tetragonal magnesium germanium diphosphide (MgGeP₂) (I4̄2d) was studied in evGW@r2SCAN, where its theoretical widest gap near the Fermi level equals 1.912 eV and its theoretical gap between filled and empty levels equals 1.912 eV. Experiment gives MgGeP2 (sphalerite, F-43m) a band gap of 2.0 eV.
F substituting for O (next to 2 Zr) in Gd2Zr2O7 (Fd-3m) (1 in 28) was studied in HISS, where its theoretical widest gap near the Fermi level equals 3.425 eV, its theoretical gap between filled and empty levels equals 1.669 eV, its net spin moment of the cell equals 55 μB and its largest spin moment on one atom equals 6.930 μB.
Within DSH, Cl at the Se position (site 5 of 6) in trigonal Ga₇AlTe₂Se₆ (P3m1) (1 of 18 replaced) is found to have a theoretical widest gap near the Fermi level of 0.958 eV and a largest spin moment on one atom of 0.097 μB.
scandium orthoaluminate perovskite (Pnma) was studied in DD-PBE0, where its theoretical widest gap near the Fermi level equals 7.318 eV and its theoretical gap between filled and empty levels equals 7.318 eV.
monoclinic CaGa₄O₇ (C2/c) was studied in HISS, where its theoretical widest gap near the Fermi level equals 5.494 eV and its theoretical gap between filled and empty levels equals 5.494 eV.
Within DFT-HSE06, Ga at the Ge position (site 2 of 2) in tetragonal BeZnGe₂N₄ (I4̄) (1 of 10 replaced) is found to have a theoretical widest gap near the Fermi level of 3.772 eV and a theoretical gap between filled and empty levels of 0.000 eV.
orthorhombic CsCdZn₃As₃ (Pmm2) was studied in r2SCANh, where its theoretical widest gap near the Fermi level equals 0.746 eV and its theoretical gap between filled and empty levels equals 0.746 eV.
A neutral Cd-on-Si antisite in Cd2SiO4 (Fddd) (28-atom cell) was studied in r2SCAN+D4, where its theoretical widest gap near the Fermi level equals 1.514 eV and its theoretical gap between filled and empty levels equals 0.050 eV.
Within r2SCAN+D3(BJ)-ATM, monoclinic LaLuNb₂O₈ (P2) is found to have a theoretical widest gap near the Fermi level of 3.853 eV and a theoretical gap between filled and empty levels of 3.853 eV.
P at the N position (site 6 of 6) in monoclinic Sc₂In₃GaN₆ (Cm) (1 of 24 replaced) was studied in DD-RSH-CAM, where its theoretical widest gap near the Fermi level equals 1.731 eV and its theoretical gap between filled and empty levels equals 1.731 eV.
Within DFT-HSE06, a neutral missing Se atom (site 5 of 6) in trigonal Cd₅ZnSe₆ (P3m1) (36-atom supercell) is found to have a theoretical widest gap near the Fermi level of 1.740 eV and a theoretical gap between filled and empty levels of 1.740 eV.
Within DFT-PBEsol, tetragonal Mg₂Zn₅CdSe₈ (P4̄2m) (middle dopant–dopant configuration) is found to have a theoretical widest gap near the Fermi level of 1.387 eV and a theoretical gap between filled and empty levels of 1.387 eV.
Neutral interstitial Cu in trigonal Zr₂TiS₆ (P3̄m1) (36-atom supercell) was studied in DFT-r2SCAN, where its theoretical widest gap near the Fermi level equals 0.594 eV and its theoretical gap between filled and empty levels equals 0.000 eV.
A neutral Sc vacancy (site 1 of 2) in YScN2 (C2/m) (32-atom cell) was studied in DD-RSH-CAM (remark: doubtful: the moment doesn't fit the electron count, so bands are partly filled on this k-mesh), where its theoretical widest gap near the Fermi level equals 0.585 eV, its theoretical gap between filled and empty levels equals 0.000 eV, its net spin moment of the cell equals 2.25 μB and its largest spin moment on one atom equals 0.681 μB.
Within DFT-PBEsol, Bi substituting for Sn in Ba2ZrSnO6 (Fm-3m) (1 in 4) is found to have a theoretical widest gap near the Fermi level of 1.213 eV and a theoretical gap between filled and empty levels of 0.000 eV. As measured, undoped BaZr0.5Sn0.5O3 (alloy, Pm-3m) has a band gap of 4.2 eV (UV-vis diffuse reflectance at room temperature).
MnS2O6F2 (P-3) was studied in HSE12, where its theoretical widest gap near the Fermi level equals 6.827 eV, its theoretical gap between filled and empty levels equals 6.827 eV and its largest spin moment on one atom equals 4.491 μB.
monoclinic silicon(IV) oxide (SiO₂) (P2₁/c) was studied in DFT-HSE06, where its theoretical widest gap near the Fermi level equals 7.584 eV and its theoretical gap between filled and empty levels equals 7.584 eV. When SiO2 (amorphous, fused silica) is measured, the band gap is 8.7 eV.
In5GaAs2Sb4 (P1) was studied in DFT-HSE06, where its theoretical widest gap near the Fermi level equals 0.201 eV and its theoretical gap between filled and empty levels equals 0.201 eV.
Within HISS, Be at the Ge position in argutite (germanium(IV) oxide) (1 of 8 replaced) is found to have a theoretical widest gap near the Fermi level of 3.754 eV, a theoretical gap between filled and empty levels of 0.000 eV, a net spin moment of the cell of 2 μB and a largest spin moment on one atom of 0.555 μB. In the lab, undoped GeO2 (rutile, P42/mnm) shows a band gap of 4.6 eV.
K2ZnO2 (Ibam) was studied in PBEsol0, where its theoretical widest gap near the Fermi level equals 4.362 eV and its theoretical gap between filled and empty levels equals 4.362 eV.
trigonal InGaSeTe (P3m1) was studied in HSE06+D3(BJ), where its theoretical widest gap near the Fermi level equals 0.594 eV and its theoretical gap between filled and empty levels equals 0.594 eV.
Within DFT-HSE06, Ti at the P position in trigonal BaMnP₂S₈ (P3̄) (1 of 6 replaced) (remark: doubtful: the result may have an error that comes from the set-up or the analysis) is found to have a theoretical widest gap near the Fermi level of 0.715 eV.
Within DFT-HSE06, In at the Ge position (site 1 of 3) in monoclinic Ti₅Pt₃Ni₂Ge₅ (C2) (1 of 10 replaced) is found to have a theoretical widest gap near the Fermi level of 0.867 eV and a theoretical gap between filled and empty levels of 0.000 eV.
I at the Cl position in monoclinic N₅S₅Cl (C2/c) (1 of 4 replaced) was studied in HSE06+D3(BJ), where its theoretical widest gap near the Fermi level equals 1.691 eV and its theoretical gap between filled and empty levels equals 1.691 eV.